Calculated properties

- MoW2N3 (I4/mmm), at 6 GPa: DFT-r2SCAN volume 10.1 Å^3/atom
- aluminum tantalate (I4_1md, #109): SevenNet-0 (machine-learned potential) volume 10.6 Å^3/atom; vs experiment: AlTaO4 (C2/m): volume 11.73 Å³/atom (diffraction)
- vacancy-ordered double perovskite Cs2PtCl6 (Fm-3m): BLYP volume 35.4 Å^3/atom; vs experiment: volume 29.35 Å³/atom (diffraction)
- ZrGe3O8 (C222, #21), ε_biax = -3% in the (100) plane: rigid-ion Morse (force field) volume 10.9 Å^3/atom
- Ag2BaSnS4 (C2/m, #12): DFT-PBEsol volume 22.1 Å^3/atom; vs experiment: Ag2BaSnS4 (I222): volume 24.78 Å³/atom (diffraction)
- cesium germanium trichloride (R3m, #160): DFT-PBEsol volume 28.9 Å^3/atom
- CuBiSeCl2 (Cmcm, #63), ε_biax = +2.4% in the (001) plane: r²SCAN+D3(BJ) volume 23.4 Å^3/atom
- SZO (P4mm, #99): DFT-r2SCAN volume 14.3 Å^3/atom; vs experiment: SrZrO3 (Pnma): volume 13.79 Å³/atom (diffraction)
- BaSrGa4 (Pmmm, #47): DFT-PBE volume 28.0 Å^3/atom
- WMo (Cmmm, #65): AM05 volume 15.5 Å^3/atom
- manganese(II) oxide (R-3m, #166), ε_[11-20] = -2%, uniaxial: PET-OMat-S (machine-learned potential) volume 11.4 Å^3/atom; vs experiment: unstrained MnO (Fm-3m): volume 11.02 Å³/atom (diffraction)
- CdHgZr2S6 (R32, #155): DFT-PBEsol volume 22.1 Å^3/atom
- PtOS (P4/nmm, #129): DFT-r2SCAN volume 12.7 Å^3/atom
- cubic SrTiO3 (Pm-3m), -3% uniaxial strain along [111]: DFT-PBEsol volume 11.7 Å^3/atom; vs experiment: unstrained SrTiO3 (Pm-3m): volume 11.85 Å³/atom (diffraction)
- AlBP2 (P3m1, #156), ε_biax = -1% in the (0001) plane: DFT-PBEsol volume 15.5 Å^3/atom
- In6AlP4As3 (R3m): GFN1-xTB (tight binding) volume 26.2 Å^3/atom
- low quartz (silica), ε_biax = +1% in the (0001) plane: PET-OMat-S+D3(BJ) (machine-learned potential) volume 12.9 Å^3/atom; vs experiment: unstrained SiO2 (P3221): volume 12.55 Å³/atom (diffraction)
- Fe2Co3Ni3 (P-4m2, #115), ε_biax = -3% in the (001) plane: DFT-PBE volume 10.8 Å^3/atom
- Cd6B2C3O3 (Pmm2, #25): MACE-MPA-0 (machine-learned potential) volume 14.9 Å^3/atom
- yttrium scandate (Pm-3m, #221): DFT-PBE volume 13.0 Å^3/atom
- BaLaFe2O6 (Fm-3m, #225), AFM stacking of FM (111) layers: DFT-PBEsol volume 11.9 Å^3/atom
- wurtzite gallium nitride (P6_3mc, #186), ε_[1-100] = +2.4%, uniaxial: GFN1-xTB (tight binding) volume 13.1 Å^3/atom; vs experiment: unstrained GaN (P63mc): volume 11.52 Å³/atom (diffraction)
- Ru4GeSi3 (P2_1, #4): SevenNet-l3i5 (machine-learned potential) volume 13.7 Å^3/atom
- Si2P2O (I4/mmm): DFT-PBE volume 19.4 Å^3/atom
- SrMn3V4O12 (Im-3): MACE-MPA-0 (machine-learned potential) volume 10.9 Å^3/atom
- GeBi2Te4 (R3m, #160): r²SCAN+rVV10 volume 32.7 Å^3/atom; vs experiment: GeBi2Te4 (R-3m): volume 29.61 Å³/atom (diffraction)
- Mn3Co6Ga2Sn (P-3m1, #164): MACE-MPA-0 (machine-learned potential) volume 12.4 Å^3/atom
- CaAgVO4 (Cmcm): PBE+U volume 14.5 Å^3/atom; vs experiment: CaAgVO4 (Pnma): volume 13.83 Å³/atom (diffraction)
- molybdenum phosphide (I4_1md, #109): MACE-MPA-0 (machine-learned potential) volume 13.8 Å^3/atom; vs experiment: MoP (P-6m2): volume 14.35 Å³/atom (diffraction)
- beta-Ge3N4 (P63/m), started as P63: DFT-PBE volume 12.9 Å^3/atom
- ilmenite (iron(II) titanate): DFT-PBE volume 10.6 Å^3/atom; vs experiment: volume 10.53 Å³/atom (diffraction)
- TaWSe2Te2 (P-6m2, #187): PBE+D3(BJ) volume 22.3 Å^3/atom